PET-MAD-S 1.6 (machine-learned potential) run on GaAlPSb in Pmm2, #25 finished: compression modulus = 62 GPa
MACE-MPA-0+D3(BJ) (machine-learned potential) run on Ga2Al2PSb3 in Pm, #6 finished: compression modulus = 63 GPa
DFT-PBE run on Sr6N2BiAs in Fm-3m, #225 finished: compression modulus = 45 GPa
DFT-PBE run on Y4PSe3 in Pm-3m, on the lattice of Y4PS3 finished: compression modulus = 120 GPa
DFT-r2SCAN run on cubic CsPbBr3 finished: compression modulus = 21 GPa; vs expt.: CsPbBr3 (orthorhombic perovskite, Pnma): bulk modulus 17.5 GPa (300 K, high-pressure synchrotron powder XRD)
DFT-r2SCAN run on cubic KCdF3 finished: compression modulus = 66 GPa
SevenNet-0 (machine-learned potential) run on ZnSnO3 (zinc tin oxide) in R32, #155 finished: compression modulus = 153 GPa
PET-OMat-S (machine-learned potential) run on MgMnF4 (magnesium manganese fluoride) in Cmmm, #65 finished: compression modulus = 87 GPa